Calculated properties

PBE0-1/3 predicts that Fr$_2$TlScCl$_6$ (#225) has a calculated energy band gap of 6.23 eV.
r²SCAN gives SrZn$_2$GaSi (#107) (uniaxial strain ε = +2.4% along [100]) a mean density of states in a window of roughly ±0.2 eV centred on E$_F$ of 0.243 states/eV per atom, an energy difference ΔE with respect to the unstrained lattice of 3.580 meV per atom and a σ (uniaxial, tension positive) of 2.544 GPa.
rev-vdW-DF2 gives Li$_2$PtSb (#216) an atomic volume of 16.2 Å3/atom.
r²SCAN predicts that B11 TiAu (#129) has an atomic volume of 16.8 Å3/atom. As measured, TiAu (Pm-3m) has a volume of 17.23 Å³/atom (diffraction).
r²SCAN predicts that tetragonal SrCuO$_2$ (uniaxial strain ε = +3.6% along [110]) has an electron-phonon coupling parameter of 0.182 and an electron mean free path (EMFP) at room temperature of 14.66 nm.
MS1 gives MgSi$_2$ (#166) a ΔE$_f$ of 0.09 eV atom⁻¹.
r2SCAN+SOC predicts that ordered Hf$_{0.5}$Ti$_{0.5}$Al (#123) has an atomic volume of 17.3 Å3/atom.
r²SCAN gives InGa$_2$N$_2$As (#156) (remark: without LO-TO splitting) a highest-frequency Γ mode without LO–TO splitting of 639 1/cm.
r²SCAN predicts that Zn$_3$Ag$_3$Al$_2$ (#189) has a ΔE$_f$ of 0.07 eV atom⁻¹.
PBEsol predicts that ZrSn$_3$O$_8$ (#47) has a G$_{VRH}$ of 89.03 GPa, a Hill Young's modulus E$_H$ of 231.7 GPa, a Voigt-Reuss-Hill Poisson ratio ν$_{VRH}$ of 0.301, a v$_L$ (polycrystal) of 6.978 km/s and an aggregate shear-wave velocity V$_S$ of 3.720 km/s.
PBEsol gives SrTi$_2$Pt$_2$ (#139) (remark: without LO-TO splitting) a highest-frequency Γ mode without LO–TO splitting of 286 1/cm.
r²SCAN gives WNi3Mg2 (P4/mmm) (remark: without LO-TO splitting) a highest-frequency Γ mode without LO–TO splitting of 293 1/cm.
r²SCAN gives InAl$_2$P$_2$Sb (#44) a calculated energy band gap of 0.55 eV.
r²SCAN predicts that In$_2$BNAs$_2$ (#156) has a lowest zone-centre optic mode frequency (negative when imaginary) of 36.71 1/cm.
PBEsol predicts that LaNiZn$_4$ (#187) has an atomic volume of 16.5 Å3/atom.
r²SCAN gives HfAuIn (Cmcm) an atomic volume of 21.5 Å3/atom.